{"formula": "Ti6O", "sg": "P-31m", "case": "+2% uniaxial strain along [11-20]", "observed": "unstrained Ti6O (P-31m): volume 15.43 Å³/atom (diffraction)", "xc": "r²SCAN", "average volume per atom [Å³/atom]": 15.4}